{"compound": "ZrCuCsS3", "space_group": "#63", "method": "BEEF-vdW", "E_form [eV per atom]": -1.31}
{"compound": "Rh2S3", "space_group": "Pbcn", "expt.": "formation enthalpy = -262.8 kJ/mol, or -0.5447 eV/atom (298 K)", "method": "r2SCAN+D4", "E_form [eV per atom]": -0.65}
{"compound": "schafarzikite (FeSb2O4)", "method": "r2SCANh", "E_form [eV per atom]": -1.45}
{"compound": "BeTe", "space_group": "F-43m", "method": "vdW-DF3-opt2", "E_form [eV per atom]": -0.37}
{"compound": "MnPSe3", "space_group": "R-3", "method": "LDA", "E_form [eV per atom]": -0.17}
{"compound": "PbVO5SeF", "space_group": "#61", "method": "HSE06, corrected for spin-orbit coupling", "E_form [eV per atom]": -1.68}
{"compound": "α-CdSO4", "expt.": "formation enthalpy = -933.2 kJ/mol (powder, standard thermochemical table)", "method": "HSE06", "E_form [eV per atom]": -1.45}
{"compound": "half-Heusler PtYSb", "method": "HSE06", "E_form [eV per atom]": -1.43}